In the lab, CuInSe2 (I-42d) shows a volume of 24.30 Å³/atom (293 K, diffraction).
Task: estimate the GGA-PBEsol result for chalcopyrite copper indium diselenide (I-42d, No. 122).
Answer: volume 24.1 Å³ per atom

Q: What does PET-OMAD-S (machine-learned potential) give for CdHgSe2 (P-4m2) (-0.5% biaxial strain in the (001) plane)?
A: The volume is 28.4 Å³ per atom.

Task: estimate the GGA-PBEsol result for Ge2 Lu2 O5 (P-3m1, No. 164) (at a pressure of 8 GPa).
Answer: volume 12.9 Å³ per atom

Q: What does LAK give for Al1 B1 C2 Na2 (P-6m2, No. 187) (at a pressure of 4 GPa)?
A: The volume is 11.8 Å³ per atom.

Q: What does TPSS give for Pd5NiGe3 (Amm2) (-2.4% biaxial strain in the (001) plane)?
A: The volume is 14.2 Å³ per atom.

Q: What does MACE-MPA-0 (machine-learned potential) give for ordered W0.5Mo0.5O3 (P4/mmm, No. 123) (at a pressure of 2.5 GPa)?
A: The volume is 14.2 Å³ per atom.

Q: What does GGA-PBE give for CuPt (P4/mmm)?
A: The volume is 13.9 Å³ per atom.

Task: estimate the MACE-MPA-0 (machine-learned potential) result for Co1 Cu1 (P63/mmc, No. 194) (ε_biax = +1% in the (0001) plane).
Answer: volume 11.6 Å³ per atom

As measured, unstrained ZnS (10-layer polytype, P63mc) has a volume of 19.76 Å³/atom (diffraction).
Task: estimate the PET-MAD-S 1.6 (machine-learned potential) result for 10H-zinc(II) sulfide (ε_[0001] = +3%, uniaxial).
Answer: volume 19.9 Å³ per atom

Task: estimate the DFT-LDA result for C1 Ge1 Si2 (P63mc, No. 186) (ε_biax = +1.5% in the (0001) plane).
Answer: volume 15.1 Å³ per atom

Q: What does GGA-PBEsol give for HfZr2N3 (Immm) (-1% biaxial strain in the (100) plane)?
A: The volume is 11.5 Å³ per atom.

Experiment gives ZrAl3 (I4/mmm) a volume of 17.26 Å³/atom (diffraction).
Q: What does GGA-PBEsol give for D023 zirconium trialuminide (I4/mmm, No. 139)?
A: The volume is 17.1 Å³ per atom.

In the lab, unstrained Sb (R-3m) shows a volume of 29.99 Å³/atom (78 K, diffraction).
Q: What does GGA-PBE give for A7 antimony (ε_biax = +2.4% in the (0001) plane)?
A: The volume is 32.5 Å³ per atom.

Q: What does PET-MAD-S 1.6+D3(BJ) (machine-learned potential) give for As3 Ga1 In3 P1 (Pm, No. 6) (ε_biax = -1.2% in the (100) plane)?
A: The volume is 25.6 Å³ per atom.

Experimentally, SiBr3 (C2/m) has a volume of 33.76 Å³/atom (173 K, diffraction).
Q: What does rev-vdW-DF2 give for hexabromodisilane (C2/m, No. 12)?
A: The volume is 33.1 Å³ per atom.

Q: What does SevenNet-0 (machine-learned potential) give for Hf1 Se4 V1 (Pc, No. 7)?
A: The volume is 22.2 Å³ per atom.